Formula & Symmetry & Theory & Remark & V/N [Å3/atom] & experiment \\
\hline
rhombohedral Si2 Ta3 V3 & R32 & HSE12s & - & 14.8 & - \\
tetragonal Al6 Pt1 Sr1 & P4/mmm & HSEsol+SOC & - & 19.6 & - \\
monoclinic As2 Ge1 Te4 & C2/m & r²SCAN+rVV10 & - & 27.8 & - \\
orthorhombic ordered Cd$_{0.5}$Hg$_{0.5}$S & Cmmm & Stillinger-Weber (force field) & - & 27.2 & - \\
BaSr2Mg3O6 & C2 & DFT (r2SCAN) & - & 15.8 & - \\
ferroelectric LiTaO3 & R3c & mBEEF & - & 10.4 & volume = 10.56 Å³/atom (diffraction) \\
Sc2InS & R3m & DFT-PBEsol & - & 20.3 & - \\
Ni6In2N & Fm-3m & DFT (r2SCAN) & - & 11.9 & - \\
tetragonal Al4 Ni5 Sc1 & P4/mmm & DFT-PBEsol & - & 12.4 & - \\
rhombohedral F12 K1 Pt2 Rb1 & R$\bar{3}$m & PET-MAD-S 1.6 (machine-learned potential) & - & 15.5 & - \\
CeRu4Sn6 & I-42m & SevenNet-l3i5 (machine-learned potential) & - & 21.6 & - \\
trigonal Au1 Cu2 In1 Sn4 & P$\bar{3}$m1 & DFT-PBEsol & - & 21.6 & - \\
monoclinic Pt3 Se7 Ta1 Te1 & Pm & rVV10 & - & 23.5 & - \\
orthorhombic Ga5 N6 Sc1 & Pmm2 & DFT (r2SCAN) & - & 11.9 & - \\
PtBiAs & P213 & DFT (LDA) & - & 20.9 & - \\
Ba4Ir2CuAu & Pm & DFT (r2SCAN) & - & 37.2 & - \\
tetragonal F5 K2 Mn1 & P4/mmm & DFT-PBEsol & not the ground state & 17.0 & - \\
tetragonal Cu1 O1 Se1 Y1 & P4/nmm & DFT (r2SCAN) & - & 16.4 & - \\
ZnCd4Se5 & I-4 & hybrid DFT (HSE06) & - & 27.7 & - \\
orthorhombic Se2 Zr3 & Fmmm & hybrid DFT (HSE06) & - & 22.3 & - \\
orthorhombic Cd1 Hf2 Mg2 Zn3 & Fmmm & DFT (r2SCAN) & - & 18.2 & - \\
monoclinic Bi1 Te4 Tl5 & C2/m & DFT-PBEsol & - & 34.5 & - \\
monoclinic C6 Ge6 Si3 Sn1 & Pm & DFT-PBEsol & - & 14.1 & - \\
trigonal Ag2 In1 O4 Sc1 & P$\bar{3}$m1 & MACE-MPA-0 (machine-learned potential) & - & 14.9 & - \\